Measurements on unstrained TiPt3 (P-3m1) find a volume of 14.61 Å³/atom (diffraction). According to PET-OMAD-S (machine-learned potential), D024 TiPt3 in P63/mmc (+0.5% isotropic strain within the (10-10) plane) has a volume of 15 Å³/atom.